Calculated properties

Ru3Nb2Ti in P4/mmm, no. 123
functional: r2SCAN+rVV10
density of states N(E) averaged over approximately E_F ± 0.2 eV: 0.931 states/eV per atom

Al2RuNi in P4/mmm, no. 123
functional: LDA
density of states N(E) averaged over approximately E_F ± 0.2 eV: 0.347 states/eV per atom
Fermi-surface average of v_F: 5.388 10⁵ m/s
Hill shear modulus: 117.0 GPa
E_Hill: 295.7 GPa
C11: 331.9 GPa
C12: 150.4 GPa

W2TaCu in P4mm, no. 99
functional: PBEsol
density of states N(E) averaged over approximately E_F ± 0.2 eV: 0.437 states/eV per atom
Fermi-surface average of v_F: 3.887 10⁵ m/s
Hill shear modulus: 107.0 GPa
E_Hill: 281.6 GPa
C11: 384.6 GPa
C12: 203.9 GPa

B2 PdCu
functional: PBE
density of states N(E) averaged over approximately E_F ± 0.2 eV: 0.664 states/eV per atom
Fermi-surface average of v_F: 3.813 10⁵ m/s
Hill shear modulus: 45.44 GPa
E_Hill: 124.1 GPa
C11: 174.1 GPa
C12: 143.7 GPa

WC-type niobium mononitride
functional: LDA
density of states N(E) averaged over approximately E_F ± 0.2 eV: 0.129 states/eV per atom
Hill shear modulus: 236.0 GPa
E_Hill: 579.3 GPa
C11: 626.6 GPa
C12: 232.7 GPa
C13: 159.0 GPa
experiment: NbN (hexagonal epsilon-NbN, P63/mmc): shear modulus = 200.5 GPa (ceramic, 300 K, ultrasonic interferometry); NbN (ε, hexagonal, P63/mmc): Young's modulus = 480 GPa

elemental silver, under +4.5% shear between [110] and [001]
functional: PBE
density of states N(E) averaged over approximately E_F ± 0.2 eV: 0.260 states/eV per atom
Fermi-surface average of v_F: 14.19 10⁵ m/s
intraband plasma frequency ω_p (isotropic average): 9.225 eV
(ρλ)_avg over directions: 8.365 10⁻¹⁶ Ω m²
experiment: unstrained Ag (Fm-3m): plasma energy = 8.9 eV (Drude fit to optical data)

WSi3C4 in P3m1, no. 156
functional: GFN1-xTB (tight binding)
density of states N(E) averaged over approximately E_F ± 0.2 eV: 0.248 states/eV per atom

TaMo3 in Cmmm
functional: AM05
density of states N(E) averaged over approximately E_F ± 0.2 eV: 0.464 states/eV per atom
Fermi-surface average of v_F: 7.166 10⁵ m/s